formula & space group & system & measured & functional & remark & result \\
\hline
AgAuAsPO4 & Pm & - & - & r²SCAN+D3(BJ) & - & theoretical VBM–CBM gap 0.35 eV \\
SnTi4Te8 & I-4m2 & - & - & LDA & - & DOS near E_F (about ±0.4 eV) 0.775 states/eV per atom; spin polarisation near the Fermi level 32.68 %; highest spin magnetic moment among all atomic sites 0.747 μB \\
HfSn3S5Se3 & Pm & Pb substituting for Sn (site 2 of 3), 1 in 9 & - & r²SCAN+D3(BJ) & - & unit-cell parameter a 8.832 angstrom; b-axis lattice constant 3.724 angstrom; lattice parameter c 8.928 angstrom; mean dopant-site bond length (CN = 6) 2.701 angstrom; lattice volume change on a per-atom basis 0.500 % \\
ZnCdBeTe3 (11-20) & P3m1 & thickness t = 6.4 Å & - & r2SCAN & - & theoretical VBM–CBM gap 1.92 eV \\
AlNbO4 (aluminum niobate) & P2 & - & - & HSE06 & - & theoretical widest gap in the density of states around E_F 4.759 eV; theoretical gap between the highest occupied and lowest unoccupied levels 4.759 eV \\
Fr3As & P63/mmc & - & - & HISS & - & theoretical VBM–CBM gap 0.00 eV \\
Ga2S2Te & R-3m & freestanding sheet, 2-layer-thick film & - & LDA & - & DOS near E_F (about ±0.2 eV) 0.250 states/eV per atom \\
NiCu & R-3m & (10-11) surface, 6.4 Å film & - & LDA & - & DOS near E_F (about ±0.2 eV) 1.215 states/eV per atom; spin polarisation near the Fermi level -68.95 %; highest spin magnetic moment among all atomic sites 0.564 μB \\
BiSnCu & F-43m & neutral point defect V_{Cu}, 24-atom cell, chemical potentials of the pure elements & - & HSE06 & doubtful: it includes the strain energy of another functional's geometry & formation enthalpy 0.09 eV \\
SnVZrSe6 & Cm & freestanding sheet, 2-layer-thick film & - & r2SCAN & - & DOS near E_F (about ±0.2 eV) 0.307 states/eV per atom; highest spin magnetic moment among all atomic sites 1.454 μB \\
cubic double perovskite strontium aluminum niobate & - & point defect As_{O}, on 1 of 24 sublattice sites & - & DD-RSH-CAM & - & total spin moment m_s of the cell 1 μB \\
WTa3C3 & R3m & - & - & MACE-MPA-0 (machine-learned potential) & - & stiffness matrix element C44 15.29 GPa; polycrystalline Poisson's ratio ν (Hill average) 0.410; polycrystalline P-wave velocity 4.980 km s⁻¹; speed of sound (shear waves, polycrystal) 1.941 km s⁻¹; Debye temperature from elastic wave velocities 285.8 K \\
AgCu2 & I4/mmm & (110) surface, 3.8 Å film & - & SevenNet-l3i5 (machine-learned potential) & - & surface energy per unit area 1.15 J/m^2 \\
Mo2Nb2S7Se & Pm & - & - & GFN1-xTB (tight binding) & - & DOS near E_F (about ±0.4 eV) 0.646 states/eV per atom \\
W2TaS3Se3 & Cm & freestanding sheet, layer number N = 1 & - & PET-MAD-S 1.6 (machine-learned potential) & doubtful: it includes the strain energy of another functional's geometry & heat of formation -0.87 eV atom⁻¹ \\
MgPd2Au5 & Pbam & Ag substituting for Pd, 1 in 8 & - & MACE-MPA-0 (machine-learned potential) & - & ΔE_sub 0.37 eV \\
Li3Tl & Fm-3m & Sn substituting for Tl, 1 in 8 & - & r²SCAN+SOC & - & DOS near E_F (about ±0.4 eV) 0.364 states/eV per atom \\
Sn2ZrS4Se2 & C2/m & point defect I_{Se}, on 1 of 12 sublattice sites & - & LDA & - & theoretical widest gap in the density of states around E_F 0.200 eV; theoretical gap between the highest occupied and lowest unoccupied levels 0.000 eV \\
Ga3Al3PAs5 & R3 & - & - & HSE06 & - & energy at which optical absorption first reaches 10 per micrometre 3.126 eV; spectral reflectance at 589 nm 27.09 %; refractive index at a wavelength of 589 nm 3.171; optical constant k at λ = 589 nm 0.029; refractive index at a wavelength of 193 nm 1.919; optical constant k at λ = 193 nm 3.026 \\
WO3 (tungsten trioxide) & P-421m & neutral point defect V_{W}, in the tungsten-rich limit, using a cell of 32 atoms & - & LDA & doubtful: it includes the strain energy of another functional's geometry & formation enthalpy 13.78 eV \\
AgLa5S8 & I-4 & neutral point defect V_{S} (site 1 of 2), supercell size: 28 atoms & - & RS-DDH & - & theoretical widest gap in the density of states around E_F 1.471 eV; theoretical gap between the highest occupied and lowest unoccupied levels 1.471 eV \\
CuSrO6I & P312 & - & - & SevenNet-l3i5 (machine-learned potential) & - & heat of formation -1.06 eV atom⁻¹ \\
SrB2MnO6 & R-3 & neutral Mn interstitial, 40-atom cell & - & HSE06 & - & theoretical gap between the highest occupied and lowest unoccupied levels 1.421 eV; total spin moment m_s of the cell 19 μB; highest spin magnetic moment among all atomic sites 4.524 μB \\
scheelite strontium tungstate & I41/a & - & bulk modulus 63 GPa (scheelite, powder, ADXRD in diamond-anvil cell) & r2SCAN & - & bulk modulus 74 GPa \\